Simulation summary

TiSiO4 (space group Cmmm) was studied in GW (G0W0 from LDA), where its calculated band-gap energy equals 2.86 eV.

rutile O2Sn was studied in PBE0, where its calculated band-gap energy equals 3.08 eV. In the lab, O2Sn (P42/mnm) shows a band gap of 3.3 eV (powder, diffuse-reflectance absorption edge).

Within GGA-PBE, 3C-CSi (-2% (001) biaxial strain) is found to have a calculated band-gap energy of 1.17 eV. Measurements on unstrained CSi (β (cubic, diamond-type), F-43m) find a band gap of 2.2 eV.

Within GGA-PBE, Ag2Cu2In3Sn (space group Pmm2) is found to have a calculated band-gap energy of 0.00 eV.

Within r2SCAN meta-GGA, Nb3Mo3C4 (space group P4mm) (at 2.5 GPa) is found to have a calculated band-gap energy of 0.00 eV.

Within PW91, CuPt-type CuGaS2 is found to have a calculated band-gap energy of 0.16 eV. When CuGaS2 (chalcopyrite, I-42d) is measured, the band gap is 2.5 eV.

GeO4Si (space group P21/c) was studied in PBE0, where its calculated band-gap energy equals 5.36 eV.

Al2AsP (space group P3m1) was studied in HSE06@PBE, where its calculated band-gap energy equals 2.02 eV.